We ran optB86b-vdW on monoclinic Ag4AuCu (space group C2/m, #12) (remark: doubtful: it includes the strain energy of another functional's geometry) and found that its formation energy per atom is 0.0 eV/atom. When Y3SnSb4 (space group Pm-3m) is calculated with AM05, the formation energy per atom is -0.8 eV/atom. When CsAuZnTe2 (space group Cmme) is calculated with vdW-DF-cx, the formation energy per atom is -0.5 eV/atom. When tetragonal YB2C2 (space group I4/mcm, #140) is calculated with r2SCAN meta-GGA, the formation energy per atom is -0.6 eV/atom. When rhombohedral InRh3Mg3 (space group R-3m, #166) is calculated with r2SCAN+SOC, the formation energy per atom is -0.5 eV/atom. When cubic Cr3NbC4 (space group Pm-3m, #221) is calculated with DFT (PBEsol), the formation energy per atom is 0.0 eV/atom. When tetragonal Bi2Sr4O (space group I4mm, #107) is calculated with TM, the formation energy per atom is -1.5 eV/atom. When monoclinic Mg6TeS5 (space group Cm, #8) is calculated with DFT-LDA (remark: doubtful: it includes the strain energy of another functional's geometry), the formation energy per atom is -1.3 eV/atom. We ran LAK on marcasite-type osmium diantimonide and found that its formation energy per atom is 0.0 eV/atom. In experiments on it, the formation enthalpy is -22.2 kJ/mol (powder, high-temperature direct synthesis calorimetry). We ran DFT (PBEsol) on rhombohedral gadolinium sesquioxide (space group R-3c, #167) and found that its formation energy per atom is -3.5 eV/atom. As measured, Gd2O3 (Ia-3) has a formation enthalpy of -1818 kJ/mol. When triclinic GaAgMgSe2S (space group P1, #1) is calculated with HSE06 hybrid DFT, the formation energy per atom is -0.9 eV/atom. We ran DFT (PBEsol) on Co2NiSn2 (space group R3m) and found that its formation energy per atom is 0.1 eV/atom. When orthorhombic strontium orthoplumbate (space group Pbam, #55) is calculated with DFT (PBEsol), the formation energy per atom is -2.1 eV/atom. Measurements on Sr2PbO4 (Pbam) find a formation enthalpy of -1565 kJ/mol, or -2.317 eV/atom (powder, 298.15 K, isoperibol solution calorimetry in 6M HCl). When orthorhombic Hf2BC (space group Amm2, #38) is calculated with RPA@r2SCAN, the formation energy per atom is -0.5 eV/atom. We ran DFT-LDA on tetragonal IrSc2Mg (space group P4/mmm, #123) and found that its formation energy per atom is -0.6 eV/atom. When hexagonal silicon monophosphide (space group P63/mmc, #194) is calculated with PET-MAD-S 1.6 (machine-learned potential) (remark: doubtful: it includes the strain energy of another functional's geometry), the formation energy per atom is 0.2 eV/atom. Measurements on SiP (Cmc21) find a formation enthalpy of -62 kJ/mol, or -0.321 eV/atom (298 K, relative to white phosphorus). We ran SCAN on tetragonal RhMoNbTa (space group P4mm, #99) and found that its formation energy per atom is -0.3 eV/atom. When PdIn3 (space group Cmcm) is calculated with DFT (PBEsol), the formation energy per atom is -0.1 eV/atom. When tetragonal Ga4PtZn3 (space group P4/mmm, #123) is calculated with r2SCAN+SOC, the formation energy per atom is 0.0 eV/atom. When monoclinic SbSe2 (space group C2/m, #12) is calculated with rev-vdW-DF2, the formation energy per atom is -0.2 eV/atom. When CaAlNO (space group Pmc21) is calculated with r2SCAN meta-GGA, the formation energy per atom is -2.2 eV/atom. When orthorhombic Zn2CdMgTe4 (space group Amm2, #38) is calculated with DFT-LDA, the formation energy per atom is -0.4 eV/atom. When orthorhombic AgRhMoW (space group Pmmm, #47) is calculated with MS2 (remark: doubtful: it includes the strain energy of another functional's geometry), the formation energy per atom is 0.3 eV/atom. We ran HSE06 hybrid DFT on HfWB2 (space group Amm2) (remark: doubtful: it includes the strain energy of another functional's geometry) and found that its formation energy per atom is -0.7 eV/atom.